Compound & Space group & Case & Functional & Remark & Result & lab value \\
\hline
L12 AuCu3 & Pm-3m & +3% uniaxial strain along [001] & DFT (PBE) & - & near-Fermi-level density of states (DOS, window half-width ≈ 0.2 eV) 0.298 states/eV per atom; average v$_{F}$ 8.244 10⁵ m/s & - \\
SrAl$_{2}$Si$_{2}$ & #164 & - & r2SCAN meta-GGA & - & near-Fermi-level density of states (DOS, window half-width ≈ 0.2 eV) 0.088 states/eV per atom; melting point 1325 K & melting point 1293 K (thermal analysis) \\
ZrSi$_{3}$C$_{2}$Ge$_{2}$ & #35 & at 5 GPa & DFT (PBEsol) & - & near-Fermi-level density of states (DOS, window half-width ≈ 0.2 eV) 0.241 states/eV per atom & - \\
PtMoSe$_{2}$Te$_{2}$ & #156 & - & r²SCAN+D3(BJ) & - & near-Fermi-level density of states (DOS, window half-width ≈ 0.2 eV) 0.490 states/eV per atom & - \\
AlBNAs & #25 & at 12 GPa & WC & - & near-Fermi-level density of states (DOS, window half-width ≈ 0.2 eV) 0.180 states/eV per atom; average v$_{F}$ 8.641 10⁵ m/s & - \\
MoP & #187 & -2.4% biaxial strain in the (0001) plane, other dimensions held & revPBE+SOC & - & near-Fermi-level density of states (DOS, window half-width ≈ 0.2 eV) 0.355 states/eV per atom; average v$_{F}$ 6.660 10⁵ m/s & - \\
LaPd$_{2}$As$_{2}$ & #139 & +4.5% biaxial strain in the (001) plane & TPSS & - & near-Fermi-level density of states (DOS, window half-width ≈ 0.2 eV) 0.341 states/eV per atom & - \\
BaTaO$_{3}$ & #221 & - & DFT (PBEsol) & - & near-Fermi-level density of states (DOS, window half-width ≈ 0.2 eV) 0.232 states/eV per atom; polycrystalline shear modulus in the Voigt-Reuss-Hill approximation 100.4 GPa; Young's modulus E in the Hill approximation 257.3 GPa; stiffness matrix element C11 384.0 GPa; stiffness matrix element C12 102.0 GPa; stiffness matrix element C44 79.76 GPa & - \\
HfSnTe4 & - & 2D slab & DFT (PBEsol) & doubtful & near-Fermi-level density of states (DOS, window half-width ≈ 0.2 eV) 0.321 states/eV per atom & - \\
HfWMo2N4 & P3m1 & at 10 GPa & r2SCAN meta-GGA & - & near-Fermi-level density of states (DOS, window half-width ≈ 0.2 eV) 0.333 states/eV per atom & - \\
Ta3Sn & Pm-3n & - & DFT (PBE) & - & near-Fermi-level density of states (DOS, window half-width ≈ 0.2 eV) 1.122 states/eV per atom & - \\
Hf$_{3}$Zr$_{2}$C$_{2}$N$_{3}$ & #8 & -1.5% biaxial strain in the (100) plane & DFT (PBE) & - & near-Fermi-level density of states (DOS, window half-width ≈ 0.2 eV) 0.236 states/eV per atom; strain energy E$_{s}$ 9.771 meV atom⁻¹; mean in-plane stress σ$_{∥}$ (positive = tensile) -8.500 GPa & - \\
cubic SrMoO3 & Pm-3m & - & DFT (PBEsol) & - & near-Fermi-level density of states (DOS, window half-width ≈ 0.2 eV) 0.352 states/eV per atom & - \\
B2 RhFe & Pm-3m & - & DFT (PBE) & - & near-Fermi-level density of states (DOS, window half-width ≈ 0.2 eV) 1.046 states/eV per atom; average v$_{F}$ 3.043 10⁵ m/s; spin polarisation of the electronic states near the Fermi level -74.52 %; largest atomic spin magnetic moment 3.069 Bohr magnetons & ordered moment 3.3 μB (CsCl type, for Fe, antiferromagnetic phase, neutron diffraction) \\
RuWO$_{5}$ & #107 & - & r²SCAN+rVV10 & - & near-Fermi-level density of states (DOS, window half-width ≈ 0.2 eV) 0.363 states/eV per atom; spin polarisation of the electronic states near the Fermi level -39.60 %; largest atomic spin magnetic moment 0.986 Bohr magnetons & - \\
MoCrNi2 & P4/mmm & - & PBEsol+SOC & doubtful & near-Fermi-level density of states (DOS, window half-width ≈ 0.2 eV) 1.192 states/eV per atom; average v$_{F}$ 2.849 10⁵ m/s & - \\
Pt$_{3}$Zn$_{3}$Ge$_{2}$ & #160 & on the lattice of Pt3Zn3Sn2 & PW91 & - & near-Fermi-level density of states (DOS, window half-width ≈ 0.2 eV) 0.452 states/eV per atom & - \\
HfTaSe4 & - & sheet & r2SCAN meta-GGA & - & near-Fermi-level density of states (DOS, window half-width ≈ 0.2 eV) 0.363 states/eV per atom & - \\
Zr$_{2}$HfCN$_{2}$ & #156 & on the lattice of Ti2HfCN2 & DFT (PBE) & - & near-Fermi-level density of states (DOS, window half-width ≈ 0.2 eV) 0.256 states/eV per atom & - \\
simple cubic Bi & #221 & - & DFT (PBEsol) & - & near-Fermi-level density of states (DOS, window half-width ≈ 0.2 eV) 0.562 states/eV per atom; average v$_{F}$ 16.54 10⁵ m/s & - \\
Cu$_{2}$Ag$_{3}$Sn & #38 & at 1.5 GPa & r2SCAN meta-GGA & - & near-Fermi-level density of states (DOS, window half-width ≈ 0.2 eV) 0.261 states/eV per atom & - \\
LaAl$_{2}$Ga$_{2}$ & #164 & - & WC & - & near-Fermi-level density of states (DOS, window half-width ≈ 0.2 eV) 0.504 states/eV per atom & - \\
γ-Nb$_{4}$N$_{3}$ & - & - & DFT (PBE) & - & near-Fermi-level density of states (DOS, window half-width ≈ 0.2 eV) 0.406 states/eV per atom & - \\
Au & - & - & r2SCAN meta-GGA & - & near-Fermi-level density of states (DOS, window half-width ≈ 0.2 eV) 0.271 states/eV per atom; average v$_{F}$ 14.23 10⁵ m/s; polycrystalline shear modulus in the Voigt-Reuss-Hill approximation 19.13 GPa; Young's modulus E in the Hill approximation 55.13 GPa; stiffness matrix element C11 170.5 GPa; stiffness matrix element C12 147.8 GPa & shear modulus 27 GPa, Young's modulus 77 GPa (298 K, commercial purity), C11 186 GPa (single crystal, 298 K, adiabatic), C12 169.7 GPa (single crystal, 0 K) \\